Computed values

ZnPd2Al4 in Cmmm
functional: rev-vdW-DF2
density of states within about 0.2 eV of the Fermi level: 0.222 states/eV per atom

Hg2GeO4 in Fddd
functional: DFT-r2SCAN
remark: without LO-TO splitting
top optical phonon: 782 cm-1

HfPdCu4 in F-43m
functional: SOGGA11
energy of formation: -0.3 eV/atom

Ti3Au in Cmcm, in the Ti3Rh lattice
functional: DFT-r2SCAN
calculated band gap: 0.0 eV
lab value: unstrained Ti3Au (A15, Pm-3n): band gap 0 eV (a metal, no gap)

ordered Mg0.2Cd0.8Se0.6S0.4 in C2
functional: r2SCAN+D4
remark: doubtful: it includes the strain energy of another functional's geometry
energy of mixing from MgCd4S5 and MgCd4Se5 in the I-4 structure: 0.57 meV/atom

wurtzite GaP in P63mc, ε_biax = +0.75% in the (10-10) plane
functional: r2SCAN+D3(BJ)-ATM
volume: 20 Å³/atom
lab value: unstrained GaP (F-43m): volume 20.24 Å³/atom (diffraction)

PbGaAlTe4 in P4/nbm
functional: B3LYP
lowest optical phonon at the zone centre (negative if imaginary): -35.00 cm⁻¹

KClF2 in R-3m
functional: DFT-r2SCAN
lowest optical phonon at the zone centre (negative if imaginary): 90.80 cm⁻¹
mean electronic relative permittivity: 2.038
long-wavelength refractive index (mean over directions): 1.427
birefringence (extraordinary less ordinary index): 0.268

Rb2K2BeAs2 in R-3m
functional: DFT-PBEsol
volume: 36 Å³/atom

In4Al2PBi5 in P3m1
functional: PET-OMAD-S (machine-learned potential)
remark: without LO-TO splitting
top optical phonon: 291 cm-1

SrNb2Si2C in P4/mmm
functional: DFT-PBEsol
bulk modulus: 137 GPa

ZrCo3B in Pm-3m, on the lattice of ZrRh3B
functional: HSE12s
net moment: 1.3 μB/atom

In4Se3 in R-3m
functional: DFT-PBEsol
volume: 25 Å³/atom

SnHfO4 in Pmmm
functional: DFT-HSE06
calculated band gap: 3.8 eV

ordered Sr0.5Ca0.5O2 in C2, under biaxial strain of +3% in the (001) plane, other dimensions fixed
functional: rSCAN
calculated smallest direct gap: 3.758 eV

KNa2ZnH5 in Immm, ε_biax = -0.5% in the (001) plane
functional: DFT-PBEsol
lowest optical phonon at the zone centre (negative if imaginary): 86.96 cm⁻¹
mean electronic relative permittivity: 4.488
long-wavelength refractive index (mean over directions): 2.118

MgBeZnSe3 in P3m1, under +1.2% shear between [1-100] and [0001]
functional: DFT-PBEsol
energy relative to the unstrained cell: 0.166 meV/atom
shear stress: 0.203 GPa

Ti4RuPd in P4/mmm, -3% biaxial strain in the (001) plane
functional: MS-PBEl
energy relative to the unstrained cell: 23.88 meV/atom
mean in-plane stress, positive in tension: -6.558 GPa

AcZn2PAs2N2 in Fmm2
functional: PET-OMat-S (machine-learned potential)
energy of formation: -0.4 eV/atom

HfAs2O6F2 in P-3m1
functional: DFT-PBEsol
remark: doubtful
hole mass (harmonic mean over directions): 2.252 m_e

NiAuIn in Imma, +1% uniaxial strain along [010]
functional: BLYP
volume: 20 Å³/atom

CaLa2Ir in R3m
functional: DFT-HSE06
elastic Debye temperature: 139.0 K

Ba2Y2O5 in C2/m
functional: BEEF-vdW
energy of formation: -3.2 eV/atom

Tl7InS4 in P3m1
functional: SCAN+rVV10
mean electron mass: 0.22 m_e

BaAuZnGe2 in I4mm
functional: DFT-PBEsol
elastic constant C33: 103.4 GPa
elastic constant C44: 38.35 GPa
Drude plasma energy (mean over directions): 4.240 eV
Drude plasma energy (in the basal plane): 4.229 eV
Drude plasma energy (along c): 4.261 eV
resistivity times mean free path, ρλ (mean over directions): 21.39 10⁻¹⁶ Ω m²

MnGaGe in P4/nmm, -2.4% uniaxial strain along [100]
functional: DFT (LDA)
density of states within about 0.2 eV of the Fermi level: 0.721 states/eV per atom
spin polarisation near the Fermi level: -22.45 %
largest spin moment on one atom: 2.034 μB
lab value: unstrained MnGaGe (Cu2Sb type, P4/nmm): ordered moment 1.66 μB (for Mn, M(I) site)

CaInAlS4 in Cmcm
functional: mTASK
remark: doubtful
hole mass (harmonic mean over directions): 1.538 m_e

chalcopyrite CdGeP2 in I-42d, uniaxial [001] strain of -0.5%
functional: DFT-r2SCAN
volume: 22 Å³/atom
lab value: unstrained CdGeP2 (I-42d): volume 22.15 Å³/atom (diffraction)

SbNS2Cl6 in Immm, at a pressure of 1.5 GPa
functional: HSE06+D3
lattice constant a: 6.927 Å
lattice constant b: 7.790 Å
lattice constant c: 9.053 Å
density: 2.805 g/cm³
mean distance to the nearest neighbour: 2.099 Å
shortest distance from S to its first shell of neighbours: 1.473 Å
lab value: SbNS2Cl6 (Immm): a = 7.07, b = 7.976, c = 9.299 Å (diffraction, on the paper's own axes)

3R-MoSe2 in R3m, uniaxial [0001] strain of -2.4%
functional: rev-vdW-DF2
volume: 20 Å³/atom

HfGaAl2 in I4/mmm
functional: DFT-PBEsol
energy of formation: -0.4 eV/atom

Sn2GeSi in R3m
functional: DFT-PBEsol
energy of formation: 0.1 eV/atom